LiRhS2 [R-3m] | PET-OMat-S (machine-learned potential) | average volume per atom: 16.0 Å3/atom
SrNb2O6 [P-31m] | SevenNet-0 (machine-learned potential) | average volume per atom: 14.9 Å3/atom [measured: SrNb2O6 (P21/c): volume = 13.18 Å³/atom (diffraction)]
Hf3NiO [Cmcm] | HSE06 | DOS within ~0.2 eV of EF: 0.442 states/eV per atom
Ni2PdCuSn4 [P-3m1] | AM05 | DOS within ~0.2 eV of EF: 0.497 states/eV per atom
ordered Ti3Te0.5S0.5 [Amm2], Amm2-type order, 67% pairs of dissimilar atoms | PET-OMat-S (machine-learned potential) | average volume per atom: 16.9 Å3/atom
TaNbO5 [Cm] | HSE06 | average volume per atom: 17.8 Å3/atom
ordered In0.5Al0.5P0.5As0.5 [Pmn21], in the unit cell of InGaPAs | MACE-MPA-0 (machine-learned potential) | min. optical phonon freq. at Γ (imag. as negative): 67.01 cm^-1
VS2 [P42/mnm] | r2SCAN | DOS within ~0.2 eV of EF: 0.827 states/eV per atom
C14H16N2S6 [P-1], pressure: 4 GPa | r2SCAN+D3(BJ) | a: 4.109 Å | cell parameter along the b axis: 9.160 Å | c: 9.616 Å | mass density: 1.898 g/cm³ | average nearest-neighbor distance: 1.238 Å | average distance from the S site to its first coordination shell: 1.738 Å
SnAt2 [R-3m], in the unit cell of PbAt2 | rVV10 | hole eff. mass (directional harmonic avg.): 0.418 m0
ZnCu3S4 [P-43m] | LDA | DOS within ~0.2 eV of EF: 0.607 states/eV per atom
PdIn3Bi3 [I4mm] | AM05 (remark: doubtful) | DOS within ~0.2 eV of EF: 0.472 states/eV per atom
LiBi3O8 [C2/m] | r2SCAN | average distance from the Bi site to its first coordination shell: 2.066 Å
MoO3-II [P21/m], -1.5% biaxial strain in the (001) plane | r2SCAN+rVV10 | a: 3.843 Å | cell parameter along the b axis: 3.631 Å | c: 7.180 Å | mass density: 4.901 g/cm³ | average nearest-neighbor distance: 1.756 Å | shortest Mo–neighbor distance in the first coordination shell: 1.673 Å [measured: MoO3 (P21/m): a = 3.954, b = 3.687, c = 7.095 Å (on the paper's own axes); unstrained MoO3 (orthorhombic, Pnma): density = 4.692 g/cm³]
Sr2Pt3Sb4 [P-4m2] | PET-OMat-S (machine-learned potential) | average volume per atom: 26.3 Å3/atom
Zr2FeGaC [P4/mmm] | vdW-DF2 (remark: not the ground state) | DOS within ~0.2 eV of EF: 0.637 states/eV per atom | spin polarization near EF: 8.10 % | largest local magnetic moment (spin contribution): 1.845 μB
CePt2Zn3 [P6/mmm] | r2SCAN (remark: doubtful) | formation enthalpy: -0.74 eV/atom
Mo4Pd5Pt3 [C2] | SOGGA | theoretical bandgap energy: 0.00 eV
CrB-type NbB [Cmcm], (010) plane strained biaxially by +1% | PET-MAD-S 1.6 (machine-learned potential) | average volume per atom: 11.7 Å3/atom [measured: unstrained NbB (Cmcm): volume = 11.39 Å³/atom (diffraction)]
Cs2LiNF6 [Fm-3m], pressure: 3 GPa | r2SCANh | theoretical bandgap energy: 3.91 eV
chalcopyrite AgGaSe2, [110]–[001] shear strain: +0.75% | HSE06 | theoretical bandgap energy: 1.42 eV [measured: unstrained AgGaSe2 (chalcopyrite, I-42d): band gap = 1.8 eV (298 K, direct)]
ScSb3S3Te3 [Pm] | MACE-MPA-0 (machine-learned potential) (remark: doubtful: it includes the strain energy of another functional's geometry) | formation enthalpy: -0.51 eV/atom
Ir8Ag [I4/mmm] | LDA (VWN) | DOS within ~0.2 eV of EF: 1.168 states/eV per atom
RbIrS2 [P63/mmc] | HSE06 | min. optical phonon freq. at Γ (imag. as negative): 38.70 cm^-1